{"formula": "LiPt3", "sg": "Pm-3m", "xc": "PBEsol", "volume [Å³ per atom]": 14}
{"formula": "iridium oxide IrO3", "sg": "R-3c", "case": "+1% biaxial strain in the (11-20) plane", "xc": "MACE-MPA-0 (machine-learned potential)", "volume [Å³ per atom]": 12}
{"formula": "ordered Mg0.4Zn0.6S0.2Se0.8", "sg": "R3m", "case": "+1.5% biaxial strain in the (10-10) plane", "xc": "PBEsol", "volume [Å³ per atom]": 24}
{"formula": "iridium tantalum oxide IrTaO4", "sg": "P2/c", "xc": "r²SCAN", "volume [Å³ per atom]": 11}
{"formula": "MgMnCo2 intermetallic", "sg": "R-3m", "xc": "HSE06", "remark": "doubtful", "volume [Å³ per atom]": 15}
{"formula": "copper zinc tin sulfide Cu2ZnSnS4", "sg": "Ama2", "xc": "r²SCAN", "volume [Å³ per atom]": 20, "observed": "Cu2ZnSnS4 (I-4): volume 20.02 Å³/atom (293 K, diffraction)"}
{"formula": "Ti5MoRh4 intermetallic", "sg": "P4/mmm", "xc": "r²SCAN", "volume [Å³ per atom]": 15}
{"formula": "Nb3V intermetallic", "sg": "Cmcm", "case": "-3% uniaxial strain along [001]", "xc": "PBEsol", "volume [Å³ per atom]": 16}
{"formula": "PdAuAg2Sn6 intermetallic", "sg": "P2", "case": "+1.6% uniaxial strain along [100]", "xc": "PBEsol", "volume [Å³ per atom]": 23}
{"formula": "sodium osmium chloride Na2OsCl6", "sg": "R-3", "case": "-1.5% biaxial strain in the (0001) plane", "xc": "rVV10", "volume [Å³ per atom]": 23}
{"formula": "barium scandium lithium telluride BaScLiTe3", "sg": "P2_1/m", "xc": "PET-MAD-S 1.6+D3(BJ) (machine-learned potential)", "volume [Å³ per atom]": 31}
{"formula": "Sc4PSeS2", "sg": "Imma", "case": "Imma order with 62% unlike pairs", "xc": "r²SCAN", "volume [Å³ per atom]": 19}
{"formula": "Sr3Cu2Fe2O5S2", "sg": "I4/mmm", "case": "-2% biaxial strain in the (001) plane", "xc": "PBEsol", "volume [Å³ per atom]": 14}
{"formula": "Ta5Al intermetallic", "sg": "C2/m", "case": "at 9 GPa", "xc": "EAM (force field)", "remark": "doubtful: it relaxed to a cell whose proportions differ from the given one's by over 8%", "volume [Å³ per atom]": 17}
{"formula": "BaLi4P2", "sg": "R-3m", "xc": "HSE06", "volume [Å³ per atom]": 19}
{"formula": "sodium ruthenium oxide NaRuO3", "sg": "P2_1/m", "xc": "LDA", "remark": "doubtful", "volume [Å³ per atom]": 11}